Simulation summary

crystal & symmetry & case & functional & remark & result & observed \\
\hline
OsO3 & Pm-3m & Cl incorporated on the O sublattice, 1 in 24 & GGA-PBE & doubtful & substitution energy E_sub 2.15 eV & - \\
RuCo4Si10 & C2/m & Fe incorporated on the Co sublattice (site 1 of 2), 1 in 8 & GGA-PBE & - & substitution energy E_sub 0.56 eV & - \\
Au3In & Pmmn & (100) slab, 4.7 Å film & GGA-PBEsol & - & mean nearest-neighbour distance 2.904 angstrom; film thickness measured between the outermost atomic centers 2.498 angstrom; min. internuclear distance 2.865 angstrom & - \\
MoN & P6_3/mmc & Bi incorporated on the Mo sublattice (site 1 of 2), 1 in 16 & GGA-PBE & doubtful: it includes the strain energy of another functional's geometry & substitution energy E_sub 6.17 eV & - \\
ordered Na0.25Li0.75BO2 & P1 & - & SevenNet-l3i5 (machine-learned potential) & - & average volume per atom 10.9 Å^3/atom & - \\
alpha-Ga & - & Pb on a lattice site, under +2.4% of biaxial strain in the (100) plane, 3.12% Pb & GGA-PBE & - & density of states within about 0.4 eV of the Fermi energy 0.272 states/eV per atom & - \\
GeS & - & freestanding sheet & LAK & - & valence band maximum below the vacuum level 5.23 eV & - \\
zincblende InN & - & (110) slab, 7.1 Å film & GGA-PBE & - & electron affinity 4.59 eV & InN (P63mc): electron affinity 5.8 eV (approximate) \\
Ti3Se4 & P6_3/m & S incorporated on the Se sublattice (4-fold site), 1 in 16 & GGA-PBEsol & - & density of states within about 0.4 eV of the Fermi energy 0.555 states/eV per atom & - \\
β-GaS & P6_3/mmc & freestanding sheet, 3 layers & PBE+D3(BJ) & - & cleavage energy 0.31 J m-2 & - \\
Mn4Fe8Co3Ni & I4mm & - & r²SCAN & - & mass density 7.757 g/cc; mean nearest-neighbour distance 2.462 angstrom; lattice parameter a 5.664 angstrom; lattice parameter c 12.04 angstrom; average distance from Co to its 8 nearest neighbors 2.465 angstrom; average distance from Ni to its 8 nearest neighbors 2.479 angstrom & - \\
Ge5SiAsP5 & Cm & sheet, 1 layer & r2SCAN+D3(BJ) & - & formation enthalpy 0.02 eV per atom & - \\
Co & - & thin film exposing the (001) face, about 12 Å thick, with Ni for the outermost Co & PW91 & - & vacuum work function 4.81 eV & - \\
ordered Cd0.5Zn0.5Se0.5Te0.5 & R3m & (11-20) slab, 6.3 Å film & DFT-LDA & - & specific surface energy 0.33 J m-2 & - \\
GaB2As3 & P3m1 & Zn incorporated on the B sublattice (site 1 of 4), 1 in 16 & DFT-LDA & doubtful: it includes the strain energy of another functional's geometry & substitution energy E_sub -0.32 eV & - \\
InGaAsSb & R3m & (11-20) surface, 6.4 Å film & DFT-LDA & - & theoretical VBM–CBM gap 0.00 eV & - \\
ZrN & - & thin film exposing the (10-10) face, about 8 Å thick & vdW-DF-C09 & - & vacuum work function 2.73 eV & - \\
Nb2WMo2 & Fmm2 & (010) surface, 4.6 Å film & GGA-PBEsol & - & density of states within about 0.2 eV of the Fermi energy 1.117 states/eV per atom & - \\
PbMgSe2 & R-3m & (11-20) slab, 6.1 Å film & r²SCAN & - & valence band maximum below the vacuum level 4.52 eV & - \\
MgTaN2 & P4/mmm & (110) slab, 4.4 Å film & r²SCAN & - & theoretical VBM–CBM gap 0.00 eV & - \\
Bi2Al4O9 & Pbam & neutral Bi vacancy, 30-atom cell & GGA-PBE & - & total spin magnetic moment of the cell 1.008 μ_B; largest atomic spin magnetic moment 0.330 μ_B & - \\
CdZnSe2 & P3m1 & (11-20) surface, 4.1 Å film & PW91 & - & theoretical Eg (direct) 2.407 eV & bulk CdZnSe2 (alloy, F-43m): band gap 2.1 eV (experimental value quoted from Adachi's 2009 compilation) \\
PtCuO2 & Pmna & (110) slab, 8.2 Å film & GGA-PBEsol & - & specific surface energy 1.38 J m-2 & - \\
TaWMo2P4 & Amm2 & neutral W-on-Mo antisite (site 1 of 2), 24-atom cell, from the pure elements & PET-OMat-S (machine-learned potential) & - & formation enthalpy 0.50 eV & - \\